When W$_{2}$MnSi (Fm$\bar{3}$m) is calculated with PBE (remark: not the ground state), the mean density of states in a window of roughly ±0.2 eV centred on E$_{F}$ is 0.942 states/eV per atom, the mean Fermi velocity ⟨v$_{F}$⟩ is 3.795 10⁵ m/s, the spin polarization near the Fermi level is 40.10 % and the largest atomic spin magnetic moment is 1.793 Bohr magnetons.

When SnSi3 (P3m1) (+3.6% uniaxial strain along [1-100], other dimensions held) is calculated with PBEsol, the min. optical phonon freq. at Γ (imag. as negative) is 66.18 1/cm.

We ran MACE-MPA-0 (machine-learned potential) on Fe$_{2}$CoPt (Amm2) (-1.5% uniaxial strain parallel to [001]) and found that its atomic volume is 12.9 Å³ per atom.

We ran r2SCAN+rVV10 on Hf$_{2}$ZrCN$_{2}$ (C2/m) (chemically ordered, C2/m) (remark: doubtful: it includes the strain energy of another functional's geometry) and found that its formation energy is -1.82 eV/atom.

When Ni6BSi2 (P-62m) (-0.8% uniaxial strain along [0001]) is calculated with PBEsol, the mean density of states in a window of roughly ±0.2 eV centred on E$_{F}$ is 0.439 states/eV per atom, the ΔE vs. the undeformed cell is 0.185 meV per atom and the uniaxial stress (tension positive) is -0.721 GPa.

When Mn$_{6}$GaSn (P$\bar{6}$m2) (magnetic ordering: ferromagnetic) is calculated with LDA, the net magnetic moment μ is 0.89 μB per atom.

We ran PBE on SnSi$_{2}$Ge$_{3}$ (P3m1) (biaxially strained by -1.6% in the (11$\bar{2}$0) plane) and found that its ΔE vs. the undeformed cell is 5.591 meV per atom and its average in-plane stress (tensile positive) is -2.058 GPa.

When titanium dioxide (P6$_{4}$22) (biaxially strained by -1% in the (0001) plane) is calculated with PBEsol (remark: doubtful), the hole eff. mass (directional harmonic avg.) is 1.659 m₀. Measurements on unstrained TiO2 (anatase, I41/amd) find a hole mass of 0.8 m_e (298 K).

When Ni$_{2}$VSb (Fm$\bar{3}$m) is calculated with AM05, the formation energy is -0.10 eV/atom.

When Ir$_{2}$NiCuAl$_{8}$ (C222) is calculated with PBEsol, the atomic volume is 14.9 Å³ per atom.

When hexagonal La2O3 (P-3m1) (-1% uniaxial strain along [0001]) is calculated with PBE, the cell parameter a is 3.947 Å, the c-axis length is 6.121 Å, the density ρ is 6.550 g/cm3, the average nearest-neighbour interatomic distance is 2.444 Å, the minimum first-shell distance around La is 2.371 Å and the first-shell La bond distance (max.) is 2.734 Å. Measurements on unstrained La2O3 (P-3m1) find a = 3.935, c = 6.128 Å. Measurements on unstrained La2O3 (hexagonal, P-3m1) find a density of 6.51 g/cm³ (X-ray).

We ran PBE+D3(BJ) on HfSSe (P3m1) and found that its density ρ is 7.008 g/cm3, its average nearest-neighbour interatomic distance is 2.579 Å, its cell parameter a is 3.656 Å, its c-axis length is 5.928 Å and its mean distance d$_{avg}$ of the 6 nearest atoms from the Hf site is 2.601 Å.